Crystal & Symmetry & Theory & Remark & Result & lab value \\
\hline
Ge & P6/mmm & r2SCAN & - & average volume per atom 18.7 Å^3/atom & Ge (Fd-3m): volume 22.63 Å³/atom (diffraction) \\
Mo$_2$CoN$_3$ & P-31m & r2SCAN & - & ΔE$_f$ -0.40 eV per atom & - \\
FeCaLiF$_6$ & P312 & r2SCAN & the magnetic order is undecided & magnetic moment per atom 0.00 Bohr magnetons per atom & - \\
Mn$_2$Ti & R-3m & a learned potential, harmonic, on a structure that the potential relaxed and DFT didn't & - & wavenumber of the lowest-lying q = 0 optical phonon computed with an ML potential (negative for an unstable mode) 183 1/cm; highest zone-centre mode wavenumber from an ML force field neglecting LO/TO splitting 387 1/cm; lowest vibrational wavenumber among modes that double the unit cell (machine-learned force field, negative when imaginary) 131 1/cm; most negative phonon frequency (MLIP, 0 if no imaginary modes) 0 1/cm; highest phonon wavenumber calculated with a machine-learning force field 387 1/cm; first moment of the normalised phonon DOS from a machine-learned potential 212 1/cm & - \\
lead orthosilicate & C2 & r2SCAN+rVV10 & - & calculated VBM–CBM gap 2.34 eV & - \\
Ni$_3$LiC & Pm-3m & PBE & - & mass per unit volume 6.12 g cm⁻³; E$_{coh}$ per atom 4.81 eV per atom; density of states at the Fermi level 1.00 per eV per atom & - \\
Fe$_4$MnZnO$_8$ & F-43m & r2SCAN+U & - & average volume per atom 10.9 Å^3/atom & - \\
CsCuO & Cmcm & r2SCAN+rVV10 & - & average volume per atom 25.2 Å^3/atom & volume 25.60 Å³/atom (diffraction) \\